First-principles data

KNa2P (Pmmn), (100) surface, 14.7 Å film / r2SCAN+rVV10 / calculated lowest direct band-gap energy E_dir 0.658 eV
Al₂GaAs₂Sb (Imm2, #44) / HSE06 / calculated lowest direct band-gap energy E_dir 1.696 eV
Y2CI2 (R-3m), sheet, 1 layer / HSEsol / calculated lowest direct band-gap energy E_dir 1.577 eV
(100)-oriented ordered PbS₀.₂₅Te₀.₇₅ surface (C2/m, #12), film 21.8 angstroms in thickness / HSE06@PBE / calculated lowest direct band-gap energy E_dir 1.226 eV
ordered In₀.₅GaAl₀.₅O₃ (C2/c, #15) / sX-LDA / calculated lowest direct band-gap energy E_dir 3.738 eV
ordered GeS₀.₅Se₀.₅ (P2₁/c, #14), atomically thin sheet, N = 2 layers / TASK / calculated lowest direct band-gap energy E_dir 2.167 eV; vs lab value: bulk GeS0.5Se0.5 (alloy, Pnma): smallest direct gap 1.38 eV (polarised absorption and photoreflectance)
BeZn2Te3 (Imm2), (100) surface, 10.4 Å film / HSE06 / calculated lowest direct band-gap energy E_dir 2.907 eV
(110)-oriented ordered AlP₀.₅Sb₀.₅ surface (I-42d, #122), film 6.2 angstroms in thickness / r2SCAN+D3(BJ) / calculated lowest direct band-gap energy E_dir 0.359 eV